When WTa2 [I4/mmm] is calculated with r2SCAN+rVV10, the total magnetic moment per atom is 0.00 μB per atom.

We ran r2SCAN+U on VMgNaO4 [Cmcm] and found that its total magnetic moment per atom is 0.00 μB per atom.

We ran r²SCAN on KRh2P2 [I4/mmm] and found that its total magnetic moment per atom is 0.00 μB per atom.

We ran r²SCAN on SnPt3Tl2S6 [P-3m1] and found that its total magnetic moment per atom is 0.00 μB per atom.

We ran HSE on Sr2Ta2O7 [Cmcm] and found that its total magnetic moment per atom is 0.00 μB per atom.

We ran r2SCAN+rVV10 on ordered InSb0.75P0.25 [P-43m] and found that its total magnetic moment per atom is 0.00 μB per atom.

When Ga3Fe5Ge2 [C2/m] is calculated with r²SCAN, the total magnetic moment per atom is 0.00 μB per atom.

When In2NiCa [Cmcm] is calculated with r²SCAN, the total magnetic moment per atom is 0.00 μB per atom.

When MnFeCl4 [R-3m] is calculated with r2SCAN+U+rVV10 (remark: the magnetic order is undecided), the total magnetic moment per atom is 0.17 μB per atom.

We ran r²SCAN on FeMnLiO4 [Imma] and found that its total magnetic moment per atom is 0.29 μB per atom.

We ran PBE0 on Dy4SrBaO8 [Pmc21] (remark: 4f moments left out) and found that its total magnetic moment per atom is 0.00 μB per atom.

When monoclinic tungstic oxide [P21/c] is calculated with r2SCAN+U, the total magnetic moment per atom is 0.00 μB per atom.

We ran r²SCAN on Ru3ZrB [Pm-3m] and found that its total magnetic moment per atom is 0.00 μB per atom.

When HgAg3I3 [C2/m] is calculated with r2SCAN+rVV10, the total magnetic moment per atom is 0.00 μB per atom.

We ran r²SCAN on Zr3Si [P42/n] and found that its total magnetic moment per atom is 0.00 μB per atom.

We ran r²SCAN on Ru2EuAs2 [I4/mmm] and found that its total magnetic moment per atom is 1.38 μB per atom. When it is measured, the saturation moment per atom is 1.352 μB (polycrystal, 2 K, SQUID magnetometry in 10 kOe).

We ran r²SCAN on CuCoHf2Ge2 [P21/m] and found that its total magnetic moment per atom is 0.00 μB per atom.

We ran r²SCAN on WCrO4 [Cmmm] and found that its total magnetic moment per atom is 0.00 μB per atom.

We ran r²SCAN on Mg3NaRbO4 [Cm] and found that its total magnetic moment per atom is 0.00 μB per atom.

When BeAg2SiTe4 [I-4] is calculated with r²SCAN, the total magnetic moment per atom is 0.00 μB per atom.

When Ba2Zr3S8 [C2/m] is calculated with r²SCAN, the total magnetic moment per atom is 0.00 μB per atom.

When Zn3Rh2 [I4/mmm] is calculated with r²SCAN, the total magnetic moment per atom is 0.00 μB per atom.

When CdAg2SiSe2S2 [C2] is calculated with r2SCAN+rVV10, the total magnetic moment per atom is 0.00 μB per atom.

When InPd2Ca2 [C2/c] is calculated with r²SCAN, the total magnetic moment per atom is 0.00 μB per atom.

When wolframite-type nickel molybdate is calculated with r2SCAN+U, the total magnetic moment per atom is 0.00 μB per atom.

We ran r²SCAN on Zr4ScTe8 [C2/m] and found that its total magnetic moment per atom is 0.00 μB per atom.

We ran r2SCAN+U on KNi3P3O11 [P21/c] (remark: the magnetic order is undecided) and found that its total magnetic moment per atom is 0.00 μB per atom.

When B19 PdTi is calculated with r²SCAN (remark: the magnetic order is undecided), the total magnetic moment per atom is 0.00 μB per atom.

When BiGa4Sb3 [P-43m] is calculated with r2SCAN+rVV10, the total magnetic moment per atom is 0.00 μB per atom.

When tetragonal bismuthyl iodide is calculated with HSE06+D3, the total magnetic moment per atom is 0.00 μB per atom.

When CrTi2O5 [P-1] is calculated with r2SCAN+U, the total magnetic moment per atom is 0.00 μB per atom.

When Li4ZnAs2O8 [P21/c] is calculated with r2SCAN+U, the total magnetic moment per atom is 0.00 μB per atom.